Computed values

compound, space group, system, theory, result, experiment
Ti2HfSiO8, Imm2, -, HSE06 hybrid DFT, calculated smallest valence-to-conduction band gap at the same k-point 3.442 eV, -
Zn2SnO4, Cmmm, "(110) surface, 9.6 Å film", GW (G0W0@r2SCAN), calculated smallest valence-to-conduction band gap at the same k-point 3.890 eV, -
Al2O3 (aluminum oxide), C2/c, "(010) face, 8.6 Å thick layer", HSE06 hybrid DFT, calculated smallest valence-to-conduction band gap at the same k-point 5.265 eV, "bulk Al2O3 (α, R-3c): band gap 8.8 eV (300 K)"
ZnHgBe2Se4, Cm, "(010) face, 7.7 Å thick layer", HISS+SOC, calculated smallest valence-to-conduction band gap at the same k-point 3.103 eV, -
In2S3 (indium(III) sulfide), Cmc2_1, "isolated sheet, 1-layer", r2SCAN+D3(BJ)-ATM, calculated smallest valence-to-conduction band gap at the same k-point 2.393 eV, "bulk In2S3 (β, I41/amd): smallest direct gap 2.03 eV (300 K, optical)"
Al2InNP2, I-4m2, "(100) face, 5.6 Å thick layer", TASK, calculated smallest valence-to-conduction band gap at the same k-point 1.039 eV, -
Ca2BN2F, Pnma, "(001) face, 5.0 Å thick layer", HISS, calculated smallest valence-to-conduction band gap at the same k-point 2.463 eV, -
SnAuScS2Se, Cmcm, "(010) face, 7.0 Å thick layer", vdW-DF2, calculated smallest valence-to-conduction band gap at the same k-point 1.824 eV, -
OsCs2O2Cl4, I4/mmm, -, HSE06 hybrid DFT, calculated smallest valence-to-conduction band gap at the same k-point 3.419 eV; hole eff. mass (directional harmonic avg.) 3.136 m_e, -
ZnTe, Pmmn, "(010) surface, 6.6 Å film", GLLB-SC, calculated smallest valence-to-conduction band gap at the same k-point 2.787 eV, bulk ZnTe (F-43m): band gap 2.39 eV (2 K)
SrZnO2 (strontium zinc oxide), Pnma, -, HSE12, calculated smallest valence-to-conduction band gap at the same k-point 4.350 eV, "SrZnO2 (Pnma): band gap 3.95 eV (nanostructure, optical absorption edge)"
In4CdP4Se, R3m, "(11-20) face, 8.4 Å thick layer", HSE12, calculated smallest valence-to-conduction band gap at the same k-point 2.159 eV, -